Computed values

GaAlIn₂Cd₂O₈ in C2/m, No. 12 by SevenNet-0 (machine-learned potential) -> volume 13 Å³ per atom
PdPtTe₄ in P2₁/c, No. 14 by SevenNet-l3i5 (machine-learned potential) -> volume 25 Å³ per atom
CoAl3 in P4/mmm by DFT-PBEsol -> volume 14 Å³ per atom
hexagonal WO₃ in P6/mmm, No. 191 by MACE-MPA-0 (machine-learned potential) -> volume 16 Å³ per atom; vs measured: volume = 14.99 Å³/atom (diffraction)
MnLi₄Na₂Cl₈ in I4/mmm, No. 139 by DFT (LDA) -> volume 19 Å³ per atom
CdCsI₃ in Pm3̄m, No. 221 by DFT-PBEsol -> volume 41 Å³ per atom
Al₃Rh₂Ru in P3̄m1, No. 164 by DFT-PBE -> volume 13 Å³ per atom
NiCoSi₂ in Pmn2₁, No. 31 by WC -> volume 12 Å³ per atom
ZrRuSi in P-62m by MACE-MPA-0 (machine-learned potential) -> volume 16 Å³ per atom; vs measured: volume = 15.78 Å³/atom (diffraction)
Al4Ga2NP2As3 in Cm by DFT (LDA) -> volume 19 Å³ per atom
GeBiInTe₄ in R3m, No. 160 by rVV10 -> volume 33 Å³ per atom
FeB-type HfSi by DFT-PBE -> volume 17 Å³ per atom; vs measured: volume = 16.97 Å³/atom (diffraction)
wolframite-type TaScO₄ by SevenNet-0 (machine-learned potential) -> volume 12 Å³ per atom
AlGa₄As₅ in Imm2, No. 44 by MACE-MPA-0 (machine-learned potential) -> volume 24 Å³ per atom
Ru8Ge2BP in I4mm by DFT-r2SCAN -> volume 14 Å³ per atom
zinc-blende ZnSe in F-43m by DFT-PBE -> volume 24 Å³ per atom; vs measured: volume = 22.76 Å³/atom (diffraction)
NbTaAsP in Imm2, No. 44 by PET-OMat-S (machine-learned potential) -> volume 17 Å³ per atom
Ni₂Ru₃PtSi₃ in Amm2, No. 38 by DFT-PBE -> volume 13 Å³ per atom
GaIn₄BP₃As₃ in Cm, No. 8 by DFT (LDA) -> volume 23 Å³ per atom
PtPdGeSi in Pmn21 by DFT-PBEsol -> volume 15 Å³ per atom
AlScIn₄N₆ in P3m1, No. 156 by DFT-r2SCAN -> volume 15 Å³ per atom
MoWS₂Se₂ in Pm, No. 6 by PBE+D3(BJ) -> volume 19 Å³ per atom
InAlHgSe₄ in C2, No. 5 by DFT-PBEsol -> volume 27 Å³ per atom
Cd₂LaCa in Fm3̄m, No. 225 by DFT-PBEsol -> volume 28 Å³ per atom